crystal  symmetry  case  experimental value  functional  remark  result
cubic Pt1 Si2  No. 225  -  -  DFT-LDA  -  density of states within about 0.2 eV of the Fermi level 0.295 states/eV per atom; mean Fermi velocity 6.528 10⁵ m/s
YClIBr  C2  -  -  HSE06+D3  -  mean distance from Br to its 2 nearest neighbours 2.798 Å; mean distance from I to its 2 nearest neighbours 3.020 Å
hexagonal Al3 Co1 Ni1 Pt1 Zr3  No. 174  -  -  SCAN+rVV10  -  density of states within about 0.2 eV of the Fermi level 0.440 states/eV per atom
TiSi  P21/m  -  -  AM05  -  density of states within about 0.4 eV of the Fermi level 0.473 states/eV per atom
monoclinic Al2 Ga2 N1 P3  No. 5  -  -  HSE  -  lattice constant a 11.55 Å; lattice constant b 5.210 Å; lattice constant c 5.218 Å; density 3.557 g/cm³; mean distance to the nearest neighbour 2.110 Å; β of the conventional cell 116.7 °
tetragonal Li1 Te2 Y1  No. 141  -  -  GGA-PBEsol  -  elastic Debye temperature 238.4 K
trigonal Nb2 O9 Pb3 Sr1  No. 164  with the lattice vectors of Ba3SrNb2O9  -  r²SCAN  -  lowest optical phonon at the zone centre (negative if imaginary) -146.1 cm⁻¹
ferruccite (sodium tetrafluoroborate)  No. 63  -  -  GGA-PBEsol  -  lowest optical phonon at the zone centre (negative if imaginary) 41.89 cm⁻¹
cubic indium nitride  -  [110] axis strained uniaxially by +1%  -  DFT-LDA  -  energy relative to the unstrained cell 0.635 meV/atom; uniaxial stress, positive in tension 1.473 GPa
Y2PdSi  Amm2  -  -  r2SCAN+rVV10  -  formation energy -0.9 eV/atom
monoclinic As3 Ga2 In2 P1  No. 5  -  -  DFT-LDA  -  energy of mixing from InGaP2 and InGaAs2 in the I-42d structure 2.654 meV/atom
trigonal Au2 Ba1 Ca1 Sb2  No. 164  -  -  PET-MAD-S 1.6 (machine-learned potential)  -  lowest optical phonon at the zone centre (negative if imaginary) 45.46 cm⁻¹
delafossite ScCuO2  R-3m  -  volume = 12.75 Å³/atom (diffraction)  rVV10  -  volume 13 Å³/atom
trigonal Ge1 O8 Sr1 V2  No. 147  -  -  LDA+U  -  mean electron effective mass 2.92 m_e
tetragonal Co1 Pd1 Pt2  No. 123  -  -  r2SCAN+rVV10  -  density of states within about 0.2 eV of the Fermi level 0.804 states/eV per atom; mean Fermi velocity 4.924 10⁵ m/s; spin polarisation near the Fermi level -45.71 %; largest spin moment on one atom 2.239 μB
rhombohedral Al1 Pt3 Sc2  No. 166  -  -  rMS-RPBEl  -  density of states within about 0.2 eV of the Fermi level 0.467 states/eV per atom
trigonal Ba1 Bi1 Ga1  No. 156  -  -  PET-OMAD-S (machine-learned potential)  -  bulk modulus 30 GPa
tetragonal Au1 Ta1  No. 129  -  -  GGA-PBEsol  without LO-TO splitting  highest zone-center phonon frequency 149 cm-1
AlBNAs  Pmm2  on the lattice of AlBNP  -  HSE  -  density of states within about 0.2 eV of the Fermi level 0.142 states/eV per atom
tetragonal Ba2 Ir1 O4  No. 139  [110] axis strained uniaxially by -1%  -  r²SCAN  without LO-TO splitting  highest zone-center phonon frequency 567 cm-1
2H-aluminum nitride  -  under +1.5% shear between [1-100] and [11-20]  -  MEAM (force field)  -  energy relative to the unstrained cell 0.459 meV/atom; shear stress 0.942 GPa
monoclinic K1 La1 Rb1 S3 Te1 Y1  No. 6  -  -  HISS  -  volume 31 Å³/atom
orthorhombic Be1 Cd4 Se3 Te2  No. 44  at a pressure of 2 GPa  -  GGA-PBEsol  without LO-TO splitting  highest zone-center phonon frequency 448 cm-1
trigonal C6 Si5 W1  No. 156  -  -  GFN1-xTB (tight binding)  without LO-TO splitting  highest zone-center phonon frequency 785 cm-1